First-principles data

In the lab, LaN (Fm-3m) shows a volume of 18.30 Å³/atom (diffraction). When rock-salt LaN (Fm-3m) is calculated with PBEsol, the volume is 18.1 Å³/atom.

We ran PBEsol on C14 HfAl2 (P63/mmc, #194) and found that its density of states within about 0.4 eV of the Fermi level is 0.355 states/eV per atom.

We ran r2SCAN on a neutral C vacancy (site 2 of 2) in graphite (C) (P63/mmc) (36-atom cell) and found that its largest spin moment on one atom is 0.236 μB.

We ran PBEsol on Nb2SnS (Imm2) and found that its density of states within about 0.2 eV of the Fermi level is 0.420 states/eV per atom and its mean Fermi velocity is 3.427 10⁵ m/s.

We ran PBEsol on a neutral Sb vacancy (next to 1 Al and 3 In) in ordered In0.5Al0.5Sb (R3m, #160) (periodic cell with 28 atoms) (remark: doubtful) and found that its net spin moment of the cell is 0.158 μB and its largest spin moment on one atom is 0.011 μB.

We ran PBE on the (110) TiCoNiAl surface (P4mm, #99) (film 8.3 angstroms in thickness) and found that its density of states within about 0.2 eV of the Fermi level is 0.728 states/eV per atom.

When the (100) SrCaTi2O6 surface (I-42m, #121) (film 5.4 angstroms in thickness) is calculated with PBEsol, the mean distance to the nearest neighbour is 1.942 Å, the distance between the film's outermost nuclei is 4.525 Å and the shortest distance between two atoms is 1.764 Å.

We ran PBE on the (11-20) InGaAl2N4 surface (P3m1, #156) (film 8.1 angstroms in thickness) and found that its computed smallest direct gap is 1.284 eV.

When a two-dimensional (2D) nanosheet of NiClI (R3m, #160) (3-layer-thick film) is calculated with PBE+D3(BJ) (remark: doubtful), the work function is 4.68 eV.

We ran PBEsol on a (10-10) surface slab of Li3LaBi2 (thickness of about 12 Å, with substitution of the outermost Li by Ag) and found that its ionization potential is 4.51 eV.

When the (100) ordered In0.4Ga0.6As surface (I-4m2, #119) (film 8.2 angstroms in thickness) is calculated with PBE, the ionization potential is 4.76 eV.

We ran r2SCAN on the (11-20) surface of PbSb2O6 (P-31m) (10.8 Å film) and found that its computed smallest direct gap is 2.717 eV.

We ran PET-OMat-S (machine-learned potential) on a neutral Al vacancy (site 4 of 6) in Al3PAs2 (Cm, #8) (36-atom simulation cell, with respect to the elemental phases) and found that its formation energy is 4.31 eV.

When the (11-20) surface of GaAlN2 (P3m1) (7.8 Å film) is calculated with LDA, the ionization potential is 5.92 eV.

When B9GeAl2Sb12 (Cm, #8) (two dopants in close proximity) is calculated with r2SCAN (remark: doubtful: it includes the strain energy of another functional's geometry), the interaction energy of the pair (negative for attraction) is -0.821 eV.

In the lab, SiO2 (P42/mnm) shows an optical gap of 8.75 eV (single crystal, 290 K, optical absorption threshold). When rutile-type silicon dioxide is calculated with LDA, the computed widest gap near the Fermi level is 5.541 eV and the computed gap between filled and empty levels is 5.541 eV.

Experimentally, bulk ZnO (P63mc) has a band gap of 3.2 eV (bulk). We ran HSE06@PBE on the (10-10) face of zincite (zinc(II) oxide) (film 8.5 angstroms in thickness) and found that its computed band gap is 2.63 eV.

When ordered Mg2Si0.5Ge0.5 (P4/mmm, #123) is calculated with r2SCAN, the volume is 21.4 Å³/atom.

When Ag2TlInI4 (I422) is calculated with PET-OMAD-S (machine-learned potential), the bulk modulus is 22 GPa.

We ran HSE06 on a (10-10) surface slab of ZnSe (zinc(II) selenide) (with a thickness of about 10 Å) and found that its electron affinity is 3.40 eV.

When the (111) cubic strontium difluoride surface (film 6.8 angstroms in thickness) is calculated with PBE, the computed band gap is 6.21 eV.

When the (100) face of TiSi (titanium monosilicide) (Cmmm, #65) (film 7.2 angstroms in thickness) is calculated with LDA (remark: doubtful: it includes the strain energy of another functional's geometry), the surface energy is 1.97 J/m2.

We ran PBEsol+D3(BJ) on the (11-20) face of ZnS (zinc(II) sulfide) (R3m, #160) (film 7.7 angstroms in thickness) (remark: doubtful: it includes the strain energy of another functional's geometry) and found that its surface energy is 0.82 J/m2.

We ran PBEsol on the (001) face of MnS2 (manganese disulphide) (Pa-3, #205) (film 5.4 angstroms in thickness) and found that its work function is 4.75 eV.

We ran PBE on the (010) surface of B2NAs (C2/m) (5.2 Å film) and found that its mean distance to the nearest neighbour is 1.574 Å, its distance between the film's outermost nuclei is 4.546 Å and its shortest distance between two atoms is 1.359 Å.

When neutral C in an interstitial position in TaWMoN3 (R3, #146) (24-atom simulation cell, with respect to the elemental phases) is calculated with PET-OMat-S (machine-learned potential), the formation energy is 3.82 eV.

Measurements on TaC (phase not stated) find a mean surface energy of 1.29 J/m² (1373 K). We ran PBEsol on the (10-10) face of TaC (tantalum monocarbide) (P63mc, #186) (film 8.8 angstroms in thickness) and found that its surface energy is 2.19 J/m2.

We ran r²SCAN+D4 on Te substituting for S in CuS2 (Pa-3) (12.5% Te) and found that its density of states within about 0.4 eV of the Fermi level is 0.508 states/eV per atom.

When TiNbSi4 (F222, #22) is calculated with PBEsol, the density of states within about 0.4 eV of the Fermi level is 0.276 states/eV per atom.

We ran r²SCAN+D3(BJ) on a two-dimensional (2D) nanosheet of SiS2 (silicon(IV) sulfide) (P42/nmc, #137) (number of layers: 1) and found that its electron effective mass is 0.28 m_e.

We ran r²SCAN+D3(BJ) on a two-dimensional (2D) nanosheet of ordered InSe0.5S0.5 (R3m, #160) (2-layer-thick film) and found that its electron effective mass is 0.21 m_e.

When ordered Si2.5Ge0.5N4 (Cc, #9) is calculated with r2SCAN, the lattice constant a is 7.806 Å, the lattice constant b is 13.56 Å, the lattice constant c is 5.675 Å and the β of the conventional cell is 90.60 °.